Calculations on δ-Ni5Ga3 with DFT (r2SCAN) yield a lattice constant a of 6.684 Å, a lattice constant b of 7.441 Å and a lattice constant c of 3.698 Å. Experimentally, it has a = 6.72, b = 7.53, c = 3.77 Å (diffraction, on the paper's own axes).
With DFT (r2SCAN), we obtain for Hg substituting for Ga in Ir7Ga [Fm-3m] (1 in 4) a lattice constant a of 7.711 Å, a mean distance from the doped site to its 12 nearest neighbours of 2.788 Å and a change in volume per atom of 1.108 %.
Calculations on Pd5Sn [C2/m] with DFT (r2SCAN) yield a lattice constant a of 8.690 Å, a lattice constant b of 4.038 Å, a lattice constant c of 5.578 Å, a density of 11.54 g/cm³, a mean distance to the nearest neighbour of 2.773 Å and a β of the conventional cell of 106.8 °.
Calculations on a substitutional phosphorus impurity at the nitrogen site (next to 3 Mo and 3 W) in hexagonal WMo2CrN4 [P-6m2] (substitution level 1/16) with DFT (r2SCAN) yield a lattice constant a of 2.839 Å, a lattice constant c of 11.31 Å, a mean distance from the doped site to its 6 nearest neighbours of 2.309 Å and a change in volume per atom of 3.288 %.
Calculations on rhombohedral CoPt2Ni2 [R3m] with DFT (PBEsol) yield a lattice constant a of 2.638 Å, a lattice constant c of 31.46 Å, a density of 14.89 g/cm³, a mean distance to the nearest neighbour of 2.506 Å and a shortest distance between two atoms of 2.436 Å.
With r²SCAN+rVV10, we obtain for a substitutional antimony impurity at the tellurium site in 2H-WTe2 [P6_3/mmc] (substitution level 1/16) a lattice constant a of 3.557 Å, a lattice constant c of 13.97 Å, a mean distance from the doped site to its 3 nearest neighbours of 2.735 Å and a change in volume per atom of -1.257 %.
Calculations on a substitutional tungsten impurity at the manganese site (site 1 of 2) in tetragonal Mn2FeNi [I-4m2] (substitution level 1/16) with DFT (r2SCAN) yield a lattice constant a of 3.616 Å, a lattice constant c of 7.849 Å, a mean distance from the doped site to its 12 nearest neighbours of 2.631 Å and a change in volume per atom of -0.250 %.
Calculations on a substitutional manganese impurity at the copper site in 3R-CuGaO2 (x_Mn = 14.3%) with DFT (r2SCAN) yield a lattice constant a of 2.968 Å, a lattice constant c of 17.27 Å, a mean distance from the doped site to its 2 nearest neighbours of 1.904 Å and a change in volume per atom of 0.884 %.
Calculations on triclinic K3Ag3Os3I2Cl16 [P1] (intermediate pair configuration) with DFT (PBEsol) yield a lattice constant a of 9.210 Å, a lattice constant b of 9.523 Å, a lattice constant c of 9.380 Å and a shortest distance between the two I atoms of 3.939 Å.
With DFT (r2SCAN), we obtain for Cs2PtCl4 [P4/mmm] a lattice constant a of 7.423 Å and a lattice constant c of 4.745 Å.
With DFT (r2SCAN), we obtain for α-Cu3V2O8 [P-1] a lattice constant a of 5.077 Å, a lattice constant b of 5.426 Å and a lattice constant c of 6.493 Å. Measurements on Cu3V2O8 (P-1) find a = 5.185, b = 5.345, c = 6.51 Å (triclinic, powder XRD, on the paper's own axes).
With DFT (r2SCAN), we obtain for a substitutional tungsten impurity at the nickel site in cubic NiSi2 [Fm-3m] (substitution level 1/16) a lattice constant a of 5.411 Å, a mean distance from the doped site to its 8 nearest neighbours of 2.445 Å and a change in volume per atom of 1.765 %.
Calculations on Y substituting for Mg in MgCdZnO3 [C2/m] (1 in 6) with DFT (r2SCAN) yield a lattice constant a of 14.03 Å, a lattice constant b of 3.114 Å, a lattice constant c of 6.310 Å, a mean distance from the doped site to its 6 nearest neighbours of 2.277 Å and a change in volume per atom of 3.697 %.
With DFT (r2SCAN), we obtain for a substitutional aluminum impurity at the gallium site (next to 8 Ga, 2 Mg and 2 Zn) in tetragonal MgZnGa6 [P4/mmm] (substitution level 1/24) a lattice constant a of 4.105 Å, a lattice constant c of 8.234 Å, a mean distance from the doped site to its 12 nearest neighbours of 2.882 Å and a change in volume per atom of -0.162 %.
Calculations on a substitutional aluminum impurity at the tantalum site in rock-salt TaC (x_Al = 12.5%) with DFT (r2SCAN) yield a lattice constant a of 4.439 Å, a mean distance from the doped site to its 6 nearest neighbours of 2.179 Å and a change in volume per atom of -1.566 %.
Calculations on a substitutional bismuth impurity at the arsenic site (site 1 of 4) in trigonal Ga3AlAs4 [P3m1] (substitution level 1/16) with DFT (r2SCAN) yield a lattice constant a of 4.029 Å, a lattice constant c of 13.26 Å, a mean distance from the doped site to its 4 nearest neighbours of 2.628 Å and a change in volume per atom of 2.179 %.
Calculations on a substitutional thallium impurity at the cadmium site in tetragonal AgCuCdGeSe4 [I-4] (substitution level 1/4) with DFT (r2SCAN) yield a lattice constant a of 5.972 Å, a lattice constant c of 11.23 Å, a mean distance from the doped site to its 4 nearest neighbours of 2.864 Å and a change in volume per atom of 1.420 %.
With DFT (r2SCAN), we obtain for rhombohedral Ti3Ru4Zn [R-3m] a lattice constant a of 4.321 Å, a lattice constant c of 20.91 Å, a density of 9.037 g/cm³, a mean distance to the nearest neighbour of 2.583 Å and a shortest distance between two atoms of 2.543 Å.
Calculations on In substituting for Si in Ta2Si [I4/mcm] (1 in 8) with DFT (r2SCAN) yield a lattice constant a of 6.213 Å, a lattice constant c of 5.102 Å, a mean distance from the doped site to its 10 nearest neighbours of 2.717 Å and a change in volume per atom of 2.521 %.
Calculations on SrLa2Sn2 [P4/mbm] with DFT (r2SCAN) yield a lattice constant a of 9.085 Å, a lattice constant c of 4.194 Å, a density of 5.784 g/cm³, a mean distance to the nearest neighbour of 3.333 Å and a shortest distance between two atoms of 3.320 Å.
With hybrid DFT (HSE06), we obtain for monoclinic Ba2Ta2O7 [C2/m] a lattice constant a of 7.929 Å, a lattice constant b of 10.59 Å and a lattice constant c of 5.509 Å.
With DFT (PBEsol), we obtain for MnCoCdSi [P4mm] a lattice constant a of 2.746 Å, a lattice constant c of 6.851 Å, a density of 8.179 g/cm³, a mean distance to the nearest neighbour of 2.455 Å and a shortest distance between two atoms of 2.301 Å.
With DFT (r2SCAN), we obtain for rhombohedral La3BiO [R-3m] a lattice constant a of 7.176 Å and a lattice constant c of 8.776 Å.
With r²SCAN+rVV10, we obtain for a substitutional molybdenum impurity at the zirconium site in trigonal ZrPdTe4 [P-3m1] (substitution level 1/4) a lattice constant a of 4.004 Å, a lattice constant c of 12.00 Å, a mean distance from the doped site to its 6 nearest neighbours of 2.841 Å and a change in volume per atom of -1.229 %.
With DFT (r2SCAN), we obtain for a substitutional arsenic impurity at the selenium site in tetragonal MgTl2SiSe4 [I-42m] (substitution level 1/16) a lattice constant a of 8.113 Å, a lattice constant c of 6.538 Å, a mean distance from the doped site to its 2 nearest neighbours of 2.528 Å and a change in volume per atom of -0.440 %.
With r²SCAN+D3(BJ), we obtain for a substitutional phosphorus impurity at the sulfur site (site 6 of 7) in trigonal NbW3S7Se [P3m1] (substitution level 1/21) a lattice constant a of 3.232 Å, a lattice constant c of 24.56 Å, a mean distance from the doped site to its 3 nearest neighbours of 2.416 Å and a change in volume per atom of -0.132 %.
Calculations on a substitutional hafnium impurity at the scandium site in tetragonal MgSc2Co [P4/mmm] (substitution level 1/16) with DFT (r2SCAN) yield a lattice constant a of 3.198 Å, a lattice constant c of 7.723 Å, a mean distance from the doped site to its 4 nearest neighbours of 2.657 Å and a change in volume per atom of -0.175 %.
With DFT (r2SCAN), we obtain for a substitutional germanium impurity at the gallium site in tetragonal GaAl5As6 [P-4m2] (substitution level 1/4) a lattice constant a of 4.028 Å, a lattice constant c of 17.00 Å, a mean distance from the doped site to its 4 nearest neighbours of 2.525 Å and a change in volume per atom of 0.513 %.
With DFT (r2SCAN), we obtain for a substitutional gallium impurity at the silicon site in monoclinic Hf3Ni4Ge2Si2 [C2/m] (substitution level 1/6) a lattice constant a of 7.483 Å, a lattice constant b of 12.74 Å, a lattice constant c of 3.853 Å, a mean distance from the doped site to its 6 nearest neighbours of 2.411 Å and a change in volume per atom of 0.627 %.
With DFT (PBEsol), we obtain for a substitutional iron impurity at the manganese site in Cu3Au-type MnPt3 (substitution level 1/8) a lattice constant a of 3.872 Å, a mean distance from the doped site to its 12 nearest neighbours of 2.725 Å and a change in volume per atom of -0.059 %.
Calculations on a substitutional arsenic impurity at the tellurium site (3-fold site) in tellurobismuthite (Bi2Te3) (substitution level 1/21) with r²SCAN+D3(BJ) yield a lattice constant a of 4.374 Å, a lattice constant c of 31.22 Å, a mean distance from the doped site to its 3 nearest neighbours of 2.817 Å and a change in volume per atom of -2.112 %.
With hybrid DFT (HSE06), we obtain for trigonal LaCu2InO4 [P-3m1] a lattice constant a of 3.596 Å, a lattice constant c of 11.44 Å, a density of 5.763 g/cm³, a mean distance to the nearest neighbour of 1.944 Å and a shortest distance between two atoms of 1.814 Å.